{"formula": "Ta2SnO6", "sg": "C2/c", "case": "-4.5% biaxial strain in (010), no Poisson relaxation", "xc": "GLLB-SC", "calculated bandgap energy [eV]": 2.73}
{"formula": "HfNi4Li", "sg": "F-43m", "xc": "HISS+SOC", "average DOS within approximately ±0.2 eV of the Fermi level [states/eV per atom]": 0.395}
{"formula": "NbWMoSe6", "sg": "Cm", "case": "-1% (010) biaxial strain", "xc": "HSE12", "calculated bandgap energy [eV]": 0.00}
{"formula": "Ba2Mg2Sb3", "sg": "C2/m", "xc": "HSE12s", "calculated bandgap energy [eV]": 0.66}
{"formula": "Ca2MgO3", "sg": "Immm", "xc": "M08-SO", "calculated minimum vertical band gap [eV]": 8.276}
{"formula": "Cd3Zn5Se4Te4", "sg": "R3m", "xc": "PET-OMAD-S (machine-learned potential)", "G_Hill [GPa]": 19.16, "aggregate Young's modulus Y (VRH) [GPa]": 50.90, "second-order elastic constant C11 [GPa]": 76.00, "second-order elastic constant C12 [GPa]": 34.39, "second-order elastic constant C13 [GPa]": 33.07, "second-order elastic constant C33 [GPa]": 93.55}
{"formula": "Mo2CrTaN4", "sg": "P-3m1", "xc": "MACE-MPA-0 (machine-learned potential)", "G_Hill [GPa]": 165.2, "aggregate Young's modulus Y (VRH) [GPa]": 435.1, "second-order elastic constant C11 [GPa]": 613.3, "second-order elastic constant C12 [GPa]": 275.2, "second-order elastic constant C13 [GPa]": 275.5, "second-order elastic constant C33 [GPa]": 687.6}
{"formula": "Zr6GeBi2", "sg": "P-62m", "case": "P-62m-ordered, unlike-pair fraction 42%", "xc": "DFT (PBEsol)", "E_f [eV per atom]": -0.46}
{"formula": "Y2ScGaO6", "sg": "R-3", "xc": "SevenNet-l3i5+D3(BJ) (machine-learned potential)", "E_f [eV per atom]": -3.15}
{"formula": "ZnO", "sg": "P3m1", "case": "ε_[11-20] = -1.2%, uniaxial", "xc": "rigid-ion Morse (force field)", "mean atomic volume [Å^3/atom]": 11.6, "measured": "unstrained ZnO (P63mc): volume = 11.90 Å³/atom (293 K, diffraction)"}
{"formula": "BaAu2Si", "sg": "R3m", "xc": "HSE06 hybrid DFT", "mean atomic volume [Å^3/atom]": 25.4}
{"formula": "MgYNO", "sg": "Pca21", "case": "in the unit cell of MgLaNO", "xc": "DFT (PBEsol)", "θD from elastic constants [K]": 370.4}
{"formula": "Mg4SSe3", "sg": "Amm2", "case": "+1.2% biaxial strain in the (001) plane", "xc": "DFT (PBEsol)", "average electron effective mass [m₀]": 0.20}
{"formula": "LiSnCl3", "sg": "Pm", "xc": "DFT (PBEsol)", "directional harmonic mean hole mass ⟨1/mh*⟩⁻¹ [m₀]": 2.271, "G_Hill [GPa]": 4.35, "aggregate Young's modulus Y (VRH) [GPa]": 11.72, "Poisson's ratio νH in the Hill approximation": 0.347, "polycrystalline P-wave velocity [km s⁻¹]": 2.571}
{"formula": "ScAgCu2F8", "sg": "I-4", "case": "+2.4% (001) biaxial strain", "xc": "HSE06 hybrid DFT", "net magnetization [μB per atom]": 0.17}
{"formula": "CrRh3", "sg": "Pm-3m", "case": "+1% (001) biaxial strain", "xc": "DFT (PBEsol)", "crystal density [g/cc]": 11.33, "mean nearest-neighbour (NN) spacing [Å]": 2.646, "shortest Rh–neighbor distance in the first coordination shell [Å]": 2.646, "longest Rh–neighbour distance in the first coordination sphere [Å]": 2.670, "(001) out-of-plane strain [%]": -0.839}